DFT results

crystal, space group, case, measured, theory, remark, result
KLi2LuSb2, P-3m1, "(11-20) surface, 4.6 Å film", -, rMS-RPBEl, -, IP 3.55 eV
monoclinic Al3GaSb4O16, "C2, monoclinic", -, -, SevenNet-l3i5 (machine-learned potential), -, cell volume per atom 10.6 Å³ per atom
orthorhombic intermetallic Ba2ZnBi2, "Cmc2_1, orthorhombic", "(100) slab, 9.7 Å thick", -, LDA (VWN), -, computed energy band gap 0.33 eV
hexagonal zirconium zinc antimonide (Zr6ZnSb2), "P-62m, hexagonal", -, -, r2SCAN meta-GGA, -, cell volume per atom 22.0 Å³ per atom
hexagonal zirconium titanium nitride (Zr2TiN), "P6_3/mmc, hexagonal", "(10-10) slab, 11.0 Å thick", -, DFT-LDA, doubtful: it includes the strain energy of another functional's geometry, surface energy γ 2.23 J/m^2
monoclinic CdHg2S2Se, "C2, monoclinic", "substitutional Sb on the Se site (SbSe), 1/4 substitution", -, HSE06+D3(BJ), "doubtful: the moment doesn't fit the electron count, so bands are partly filled on this k-mesh", computed largest energy gap near the Fermi level 0.439 eV; computed gap between the highest occupied and lowest unoccupied levels 0.000 eV; total spin moment per cell 0.500 Bohr magnetons; max. atomic spin moment ms 0.168 Bohr magnetons
RbMo3S3, P63/m, "Mn substituting for Mo, 16.7% Mn", -, HSE06 hybrid DFT, -, computed gap between the highest occupied and lowest unoccupied levels 0.181 eV; total spin moment per cell 1 Bohr magnetons; max. atomic spin moment ms 3.265 Bohr magnetons
tetragonal intermetallic MgRuGa, "I4mm, tetragonal", "(110) slab, 13.5 Å thick", -, HSEsol+SOC, doubtful: it includes the strain energy of another functional's geometry, surface energy γ 1.78 J/m^2
rhombohedral strontium indium tin oxide (SrIn2SnO6), "R-3, rhombohedral", -, -, HISS+SOC, -, average electron effective mass 0.36 m_e
triclinic zinc vanadium oxide (ZnVO3), "P-1, triclinic", "(001) slab, 15.0 Å thick", -, GGA-PBEsol, -, magnetization M 0.20 μ_B/atom
orthorhombic Cd2GeAs4, "Pnma, orthorhombic", "substitutional vanadium on the Cd site, 1/8 substitution", -, MGGAC, -, total spin moment per cell 2.985 Bohr magnetons; max. atomic spin moment ms 2.532 Bohr magnetons
tetragonal intermetallic FeNi4Zn3, "P4/mmm, tetragonal", -, -, r2SCAN+rVV10, -, enthalpy of formation -0.20 eV atom⁻¹
trigonal intermetallic Cu2Al, "P-3m1, trigonal", "(10-10) slab, 10.7 Å thick", -, MS-B86bl, doubtful: it includes the strain energy of another functional's geometry, surface energy γ 1.73 J/m^2
monoclinic hafnium sulfide (HfS3), "P2_1/m, monoclinic", "substitutional Sb on the S site (SbS) (site 3 of 3), 1/24 substitution", undoped HfS3 (P21/m): band gap = 1.95 eV, DD-RSH-CAM, -, computed largest energy gap near the Fermi level 0.853 eV; computed gap between the highest occupied and lowest unoccupied levels 0.853 eV; total spin moment per cell 1 Bohr magnetons; max. atomic spin moment ms 0.324 Bohr magnetons
trigonal Al2NP, "P3m1, trigonal", "substitutional O on the P site (OP) (site 2 of 2), 1/8 substitution", -, r2SCAN meta-GGA, -, substitution energy -3.54 eV
cubic intermetallic MgIr2In, "Fm-3m, cubic", "(110) slab, 11.1 Å thick", -, HISS, -, work function φ 4.60 eV